B-Ta₂O₅, (010) plane strained biaxially by +2.25%
functional: optB88-vdW
directional harmonic mean hole mass ⟨1/mh*⟩⁻¹: 2.360 m0

CSi15 (Amm2)
functional: PET-OMAD-S (machine-learned potential)
Voigt–Reuss–Hill shear modulus: 55.30 GPa
VRH-averaged elastic modulus E: 138.6 GPa

AgSbSeTe (#156), (0001) plane strained biaxially by -1%
functional: HSE06@PBE
calculated energy band gap: 0.56 eV

indium yttrium aluminum nitride (In₂YAlN₄) (#6)
functional: r²SCAN
directional harmonic mean hole mass ⟨1/mh*⟩⁻¹: 1.495 m0

HfN (Fm-3m), on the lattice of NbN
functional: WC
mean density of states in a window of roughly ±0.2 eV centred on EF: 0.273 states/eV per atom

MgPbSSe (#160)
functional: PET-MAD-S 1.6 (machine-learned potential)
volume: 23.4 Å³/atom

orthorhombic OsB2 (Pmmn)
functional: RPBE
mean density of states in a window of roughly ±0.2 eV centred on EF: 0.208 states/eV per atom

Co-Pd compound CoPd (#74)
functional: PET-OMat-S (machine-learned potential)
formation energy from the elements: 0.08 eV atom⁻¹

Ag₂MnSiO₄ (#164), (0001) in-plane biaxial strain of +4.5%, no out-of-plane cell relaxation
functional: PBE+D3(BJ)
remark: doubtful
ΔE vs. the undeformed cell: 52.63 meV atom⁻¹

In₄Te₂SeS, atomically thin sheet, uniaxially strained by -1.5% along a shortest lattice vector
functional: HSE06@PBE
calculated energy band gap: 1.53 eV

ZnPbCl6, sheet
functional: DFT-LDA
valence band maximum below the vacuum level: 8.12 eV

hafnium cobalt iridium antimonide (Hf₄CoIr₃Sb₄) (#215), +3% strain along the [111] axis, no transverse cell relaxation
functional: GGA-PBEsol
electron effective mass: 1.90 m0

Cu₆SeO₅ (#156), at 1.5 gigapascals
functional: r²SCAN
mean density of states in a window of roughly ±0.4 eV centred on EF: 0.600 states/eV per atom

manganese palladium antimonide (MnPd₂Sb) (#123), magnetic moments reversed on every other (001) plane
functional: PW91
calculated energy band gap: 0.00 eV

beta-FeSO₄
functional: GGA-PBEsol
cell length a: 8.683 Å
lattice constant b: 6.681 Å
c-axis length: 4.807 Å
D_calc: 3.618 g/cc
mean nearest-neighbour (NN) spacing: 1.568 Å
shortest center-to-vertex distance in the S coordination polyhedron: 1.474 Å
observed: a = 8.704, b = 6.801, c = 4.787 Å (293 K, diffraction, on the paper's own axes); FeSO4 (orthorhombic): density = 3.65 g/cm³ (298 K)

Au3Cd2 (C2/m)
functional: optB88-vdW
remark: doubtful: it includes the strain energy of another functional's geometry
formation energy from the elements: -0.13 eV atom⁻¹

ordered Nb₀.₅Ta₀.₅N (#164), at the lattice parameters of HfTaN₂
functional: GGA-PBEsol
in-plane ρ0 × λ (⊥ c): 13.14 10⁻¹⁶ Ω m²
ρλ figure of merit for c-axis transport: 16.40 10⁻¹⁶ Ω m²

LuZn₃PAs₂ (#187), -0.5% strain applied along the [0001] axis
functional: DFT-LDA
cell length a: 4.327 Å
c-axis length: 10.16 Å
D_calc: 5.563 g/cc
mean nearest-neighbour (NN) spacing: 2.348 Å
shortest center-to-vertex distance in the Lu coordination polyhedron: 2.498 Å
maximum distance from Lu to its first-shell neighbors: 2.498 Å

lanthanum aluminum oxide (LaAlO₃) (#140)
functional: GGA-PBE
softest optical mode frequency at q = 0 (negative if unstable): -47.62 cm-1

B2 MgAg (#221)
functional: EAM (force field)
volume: 19.7 Å³/atom
observed: volume = 18.16 Å³/atom (diffraction)

Nb-W compound Nb₂W₃ (#69), (001) plane strained biaxially by +3%
functional: GGA-PBE
mean density of states in a window of roughly ±0.2 eV centred on EF: 0.551 states/eV per atom

Ba2AlNbO6 (P4/mmm)
functional: GGA-PBE
c33: 204.0 GPa
c44: 117.4 GPa
polycrystalline Poisson's ratio ν (Hill average): 0.228
vL (polycrystal): 6.801 km/s
polycrystalline shear wave velocity: 4.035 km/s
Debye temperature from elastic wave velocities: 562.3 K

NaI (Fm-3m), -0.5% biaxial strain in the (111) plane
functional: TPSS
electron effective mass: 0.28 m0

Y₂Sc₂AlInP₆ (#10)
functional: MACE-MPA-0 (machine-learned potential)
remark: without LO-TO splitting
highest phonon wavenumber at q = 0 (without LO–TO splitting): 328 cm-1